DFT results

As measured, MnGe (P213) has an ordered moment of 1.81 μB (for Mn, in a model of a helix of constant moment, at 1.8 K, by neutron diffraction, on a powder) and a saturation moment per atom of 1 μB (cubic B20 (FeSi type), ceramic, high-field magnetisation).
Task: estimate the r²SCAN result for B20-type MnGe.
Answer: largest atomic moment 3.19 μB, magnetisation 0.00 T, size of the spin polarisation at Fermi level 0.00 % and lead of parallel spins over the best other order -19 meV per magnetic atom